At the GGA-PBEsol level, GePbC (I4$_{1}$md) shows a density of states within about 0.2 eV of the Fermi energy of 0.481 states/eV per atom. According to r²SCAN, LiZrCoSi (P-43m) has a density of states within about 0.4 eV of the Fermi energy of 0.298 states/eV per atom, a spin polarization near the Fermi level of 1.78 %, a maximum site-projected spin moment of 1.460 μ_B and an energy per atom referenced to the F$\bar{4}$3m atomic arrangement of 167.6 meV/atom. At the GW (G0W0 from r2SCAN) level, YSeH (P-6m2) shows a theoretical band gap of 2.67 eV. At the GGA-PBEsol level, Ni2AgCu5 (C2/m) (+1% biaxial strain in the (010) plane) shows a maximum distance from Cu to its first-shell neighbors of 2.693 Å and a lattice strain perpendicular to the (010) planes of -0.840 %. According to vdW-DF2, AgSnSb (P3m1) (+1% biaxial strain in the (0001) plane) has a volume per atom of 30.4 Å³ per atom. According to r²SCAN, CoNi2Ga3 (P4/mmm) has a stiffness matrix element C33 of 198.7 GPa, a stiffness matrix element C44 of 103.6 GPa, a Poisson's ratio (Voigt–Reuss–Hill average) of 0.358, a polycrystalline longitudinal elastic wave velocity v$_{l}$ of 5.360 km/s, a v$_{t}$ (polycrystal) of 2.517 km/s and a Debye temperature from elastic constants of 370.6 K. At the GGA-PBEsol level, WTeO$_{6}$ (Cmmm) (-1.6% biaxial strain in the (100) plane) shows an average electron effective mass of 0.41 m_e. At the GGA-PBEsol level, ordered Ge$_{0.5}$Si$_{2}$Sn$_{0.5}$C$_{2}$ (I$\bar{4}$) shows a shear modulus (VRH average) of 122.4 GPa, an E$_{Hill}$ of 293.4 GPa, a stiffness matrix element C11 of 295.9 GPa, a stiffness matrix element C12 of 79.86 GPa and a stiffness matrix element C13 of 107.0 GPa. According to DFT-LDA, YGa$_{2}$AlN$_{4}$ (I$\bar{4}$) (remark: doubtful: it includes the strain energy of another functional's geometry) has a formation energy from the elements of -1.10 eV/atom. At the GGA-PBEsol level, ordered Sn$_{0.6}$Si$_{0.4}$ (R$\bar{3}$m) (at 1.5 GPa) shows a density of states within about 0.2 eV of the Fermi energy of 0.078 states/eV per atom. According to optB88-vdW, Sc$_{2}$SiS (R$\bar{3}$m) has a density of states within about 0.2 eV of the Fermi energy of 0.309 states/eV per atom and an average band velocity magnitude at E$_{F}$ of 4.337 10⁵ m/s. According to PBEsol+SOC, IrPtNiGa (P4/nmm) has a density of states within about 0.2 eV of the Fermi energy of 1.046 states/eV per atom, a maximum site-projected spin moment of 0.424 μ_B and a maximum absolute local orbital moment of 0.044 μ_B. At the GGA-PBEsol level, CrWRh10 (Cm) shows a density of states within about 0.4 eV of the Fermi energy of 1.101 states/eV per atom. According to PET-OMat-S (machine-learned potential), TiNi2Si3 (I4/mmm) has a shear modulus (VRH average) of 76.32 GPa, an E$_{Hill}$ of 196.1 GPa, a stiffness matrix element C11 of 246.5 GPa, a stiffness matrix element C12 of 60.70 GPa, a stiffness matrix element C13 of 121.6 GPa and a stiffness matrix element C33 of 294.7 GPa. According to DFT-LDA, GeIBr$_{2}$ (C2/m) has a theoretical band gap of 2.03 eV. According to MS0, SrBi2S4 (R-3m) (R-3m order with 20% unlike pairs) (remark: doubtful: it includes the strain energy of another functional's geometry) has an energy relative to the R$\bar{3}$m ordering with 40% unlike pairs of 204.2 meV/atom. According to PBEsol+SOC, ZrRuCoGe (F-43m) has a density of states within about 0.2 eV of the Fermi energy of 0.453 states/eV per atom, a maximum site-projected spin moment of 0.836 μ_B and a maximum absolute local orbital moment of 0.026 μ_B. According to mBEEF, Sc2InSe (R3m) (on the lattice of Sc2InS) has a theoretical band gap of 0.00 eV. At the r2SCAN+D3(BJ) level, C5H9NO6S (P-1) (+3% uniaxial strain along [001]) (remark: doubtful) shows an average electron effective mass of 4.67 m_e. According to MS1, Ta$_{2}$Co$_{3}$NiSi$_{4}$ (C222) (on the lattice of Hf2Co3NiSi4) has a density of states within about 0.2 eV of the Fermi energy of 0.645 states/eV per atom. At the r²SCAN level, ordered SnS$_{0.75}$Te$_{0.25}$ (Cmmm) (at 2 GPa) shows a volume per atom of 25.5 Å³ per atom. Experiment gives ZnP2 (P43212) a band gap of 2.22 eV (roughly, an indirect gap, at 4.2 K, by optical absorption, on a single crystal). At the LAK level, ZnP2 (Pna21) (at 20 GPa) shows a theoretical band gap of 1.70 eV. According to vdW-DF-C09, NiAgB$_{2}$F$_{8}$ (P$\bar{3}$m1) has a magnetization M of 0.10 μB/atom. According to DFT-LDA, Sc$_{5}$PSe$_{4}$ (I4/m) has a density of states within about 0.2 eV of the Fermi energy of 0.518 states/eV per atom. At the PBEsol+DMFT level, FeIr3 (Pm-3m) shows a largest screened d-shell local moment in the paramagnetic phase of 1.110 μ_B, a maximum short-time (τ = 0) d-shell moment of 2.166 μ_B and a mass enhancement m*/m of 1.570. According to HSE, TiTe$_{3}$ (P4/mmm) (+2% biaxial strain in the (110) plane) has a theoretical band gap of 0.00 eV. According to r²SCAN, sillimanite (Al$_{2}$SiO$_{5}$) has a median optical excitation energy of 13.96 eV. According to rev-vdW-DF2, TiSnPtS$_{6}$ (R3) has an average electron effective mass of 1.14 m_e. At the MACE-MPA-0 (machine-learned potential) level, Fe$_{7}$Al (I4/mmm) (+1.2% biaxial strain in the (001) plane) shows a strain energy of 2.253 meV/atom and an average in-plane normal stress (+ tensile, − compressive) of 2.506 GPa. According to HSE12s, C3H7NO2Te (P212121) has a theoretical band gap of 4.46 eV. At the HSE12 level, TiAg$_{2}$Al (P4/mmm) shows a density of states within about 0.2 eV of the Fermi energy of 0.343 states/eV per atom, a shear modulus (VRH average) of 38.77 GPa, an E$_{Hill}$ of 103.4 GPa, a stiffness matrix element C11 of 168.3 GPa, a stiffness matrix element C13 of 96.35 GPa and a stiffness matrix element C33 of 104.5 GPa. According to HSE, InSbSTe$_{2}$ (Imm2) has a density of states within about 0.2 eV of the Fermi energy of 0.371 states/eV per atom.